According to PBE, SnPdNi2 (Fm-3m, no. 225) has a volume of 14 Å³ per atom.
At the r²SCAN level, SnO2 (P6222) shows a volume of 23 Å³ per atom. Experiment gives SnO2 (P42/mnm) a volume of 11.92 Å³/atom (diffraction).